DFT results

Compound, Symmetry, Case, Theory, Remark, Result, lab value
C₈H₁₄O₄, "P1, triclinic", -, MN12-SX, -, calculated smallest direct gap 6.904 eV, -
Hf₂Zr₂CN₃, "P3m1, trigonal", 3 GPa, r2SCAN meta-GGA, -, volume 12 Å³ per atom, -
C₈H₁₈P₂O₄, "C2/m, monoclinic", -, DFT-LDA, doubtful: it includes the strain energy of another functional's geometry, formation energy -0.5 eV per atom, -
C₃H₃BrO₂, "Cmc2₁, orthorhombic", -, HSE06+BSE, -, median energy of the optical transitions 7.733 eV, -
BaPdNiAl₅, "Imm2, orthorhombic", -, DFT (PBEsol), -, volume 19 Å³ per atom, -
Hf₆Ga₂C, "P4/mmm, tetragonal", -, PET-OMat-S (machine-learned potential), without LO-TO splitting, highest zone-center phonon 607 cm⁻¹, -
Lu₂ScAlO₆, "C2/m, monoclinic", uniaxial strain ∥ [010]: +3%, rev-vdW-DF2, -, hole mass (harmonic mean over directions) 1.348 m_e, -
Sc₂BiSe, "R3m, rhombohedral", -, PET-MAD-S 1.6 (machine-learned potential), without LO-TO splitting, highest zone-center phonon 218 cm⁻¹, -
NaAg₃HfTe₄, "P4̄3m, cubic", -, DD-r2SCANH, -, calculated smallest direct gap 3.276 eV, -
C₁₀H₂CuF₁₂O₄, "P1̄, triclinic", -, r2SCAN+D3(BJ), -, lattice constant c 11.46 Å; density 2.359 g/cm³; mean distance to the nearest neighbour 1.300 Å; shortest distance from C to its first shell of neighbours 1.076 Å; longest distance from C to its first shell of neighbours 1.539 Å, "a = 5.53, b = 6.038, c = 11.266 Å (248 K, X-ray diffraction, on the paper's own axes)"
Co₄Ta₂Si₃Ge, "Amm2, orthorhombic", -, r2SCAN+rVV10, -, density of states within about 0.2 eV of the Fermi level 0.436 states/eV per atom, -
RhCo₂Ni₈, "C2/m, monoclinic", ε_biax = -2.4% in the (010) plane, PBEsol+DMFT, -, largest lasting moment of a d shell in the paramagnet 1.146 μB; largest instantaneous moment of a d shell 1.711 μB; mass enhancement of the quasiparticles 2.311, -
RuAu₂O₅, "I4mm, tetragonal", -, rev-vdW-DF2, -, density of states within about 0.2 eV of the Fermi level 0.291 states/eV per atom, -
Fe₂Co₃Cu₃, "P4̄m2, tetragonal", uniaxial strain ∥ [110]: -2%, DFT (PBEsol), -, "density of states within about 0.2 eV of the Fermi level 0.708 states/eV per atom; spin polarisation near the Fermi level -50.84 %; largest spin moment on one atom 2.634 μB; energy relative to the unstrained cell 3.315 meV/atom; uniaxial stress, positive in tension -4.903 GPa", -
Pb₂CoSbO₆, "Fm3̄m, cubic", -, PET-OMat-S (machine-learned potential), -, lowest optical phonon at the zone centre (negative if imaginary) -143.8 cm⁻¹, -
Cr4SiN3, P63/mmc, -, PET-OMat-S (machine-learned potential), not the ground state, volume 10 Å³ per atom, -